Computed values

We ran HSE06+D3 on AlSbSe (#11) and found that its volume per atom is 30.0 Å³ per atom.
We ran PET-OMAD-S+D3(BJ) (machine-learned potential) on CsRbK2Sr4Bi4 (#107) (+1.6% biaxial strain in the (001) plane) and found that its volume per atom is 43.6 Å³ per atom.
We ran MACE-MPA-0 (machine-learned potential) on VNb2CN2 (#164) and found that its volume per atom is 10.3 Å³ per atom.
We ran MACE-MPA-0 (machine-learned potential) on Mg4Nb2O9 (#150) (P321 order with 50% unlike pairs) and found that its volume per atom is 11.7 Å³ per atom. In the lab, Mg4Nb2O9 (P-3c1) shows a volume of 10.79 Å³/atom (diffraction).
When Hf2MoGa2 (P4/mbm) is calculated with r²SCAN, the volume per atom is 17.5 Å³ per atom.
When Pt2Pd3Si4 (#156) (at 10 GPa) is calculated with r²SCAN+D3(BJ)-ATM+SOC, the volume per atom is 15.0 Å³ per atom.
We ran SevenNet-0 (machine-learned potential) on In2AlBN4 (#187) and found that its volume per atom is 12.3 Å³ per atom.
We ran PBEsol on Ir6NiRu (Cmmm) and found that its volume per atom is 13.6 Å³ per atom.